compound & symmetry & case & expt. & functional & remark & result \\
\hline
monoclinic ordered CsNa$_{1.5}$Li$_{0.5}$As$_{0.5}$P$_{0.5}$ & Pm & - & - & r2SCAN+D3(BJ) & - & calculated band gap 0.9 eV \\
tetragonal YIrPO & P4/nmm & - & - & SevenNet-l3i5 (machine-learned potential) & - & elastic constant C44 34.03 GPa; Poisson's ratio (Hill average) 0.309; longitudinal speed of sound in a polycrystal 4.497 km/s; transverse speed of sound in a polycrystal 2.365 km/s; elastic Debye temperature 315.1 K \\
Mg2Zn4S5Se & P3m1 & - & - & LDA & - & hole mass (harmonic mean over directions) 0.416 m_e \\
tetragonal MgCd$_{2}$Sn & P4/mmm & - & - & PET-OMAD-S (machine-learned potential) & - & bulk modulus 55 GPa \\
rhombohedral SrSnF$_{6}$ & R-3m & - & - & HSE & - & lowest optical phonon at the zone centre (negative if imaginary) -45.78 cm⁻¹ \\
Al2WO6 & P-31m & -3.6% biaxial strain in the (0001) plane & - & DD-r2SCANH & - & calculated smallest direct gap 5.172 eV \\
ScInAuAl & Pmmm & - & - & PET-MAD-S 1.6 (machine-learned potential) & - & energy of formation -0.5 eV per atom \\
tetragonal MgHfGa$_{6}$ & P4/mmm & - & - & r²SCAN & - & volume 17 Å³ per atom \\
Y2Se2Te & P-3m1 & on the lattice of Y2S2Te & - & r²SCAN & without LO-TO splitting & top optical phonon 224 cm⁻¹ \\
Pd & Fm-3m & +3.6% uniaxial strain along [110] & unstrained Pd (Fm-3m): plasma energy 6.5 eV (crystalline, Drude range up to 0.16 eV, damping 0.16 eV, optical) & AM05 & - & density of states within about 0.2 eV of the Fermi level 2.133 states/eV per atom; mean Fermi velocity 3.045 10⁵ m/s; Drude plasma energy (mean over directions) 7.570 eV; resistivity times mean free path, ρλ (mean over directions) 3.995 10⁻¹⁶ Ω m²; energy relative to the unstrained cell 6.798 meV/atom; uniaxial stress, positive in tension 3.568 GPa \\
rhombohedral BaCaBiAsO$_{6}$ & R3 & - & - & MACE-MPA-0+D3(BJ) (machine-learned potential) & - & lowest optical phonon at the zone centre (negative if imaginary) 114.7 cm⁻¹ \\
ScNiCu & Cmcm & - & - & BLYP & - & calculated band gap 0.0 eV \\
hexagonal ZnWN$_{2}$ & P6$_{3}$/mmc & - & - & LDA & doubtful: the gap is so narrow that the bands may be inverted & mean electron mass 0.44 electron masses \\
tetragonal GaAl$_{2}$As$_{3}$ & I-4m2 & at 1 GPa & - & HSE & - & calculated smallest direct gap 2.170 eV \\
tetragonal RhCu$_{2}$Al & I4/mmm & - & - & r²SCAN & - & volume 13 Å³ per atom \\
hexagonal CsPbCO$_{3}$F & P-6m2 & +1.5% biaxial strain in the (0001) plane, other dimensions held & - & HSE & - & lowest optical phonon at the zone centre (negative if imaginary) -120.0 cm⁻¹ \\
tetragonal CsBaBi & P4/nmm & - & - & r²SCAN & - & calculated band gap 1.0 eV \\
Li2PbBr4 & C2/m & - & - & HSE & - & calculated band gap 3.9 eV \\
orthorhombic Ag$_{4}$InSn & Amm2 & - & - & SevenNet-0 (machine-learned potential) & - & highest zone-centre vibration of the computed cell 128.4 cm⁻¹; energy of mixing from Ag2In and Ag2Sn in the Cmcm structure -1.915 meV/atom \\
monoclinic Ca$_{2}$Au$_{3}$Ga & Cm & - & - & GGA-PBEsol & - & density of states within about 0.2 eV of the Fermi level 0.532 states/eV per atom; shear modulus (Hill average) 20.56 GPa; Young's modulus (Hill average) 56.53 GPa; Drude plasma energy (mean over directions) 4.346 eV; resistivity times mean free path, ρλ (mean over directions) 14.98 10⁻¹⁶ Ω m²; Poisson's ratio (Hill average) 0.375 \\
triclinic ordered P$_{2}$Se$_{0.5}$S$_{0.5}$ & P-1 & - & - & HSE & - & calculated band gap 1.2 eV \\
MgLu3O & Pm-3m & +3% biaxial strain in the (111) plane & - & HISS & - & volume 22 Å³ per atom \\
pyrite-type PbO$_{2}$ & - & - & PbO2 (P42/mnm): volume 13.88 Å³/atom (diffraction) & GGA-PBEsol & - & volume 13 Å³ per atom \\
FeNi3Al4 & P4/mmm & +2.4% biaxial strain in the (100) plane & - & GGA-PBEsol & - & density of states within about 0.2 eV of the Fermi level 0.608 states/eV per atom; energy relative to the unstrained cell 10.85 meV/atom; mean in-plane stress, positive in tension 5.871 GPa \\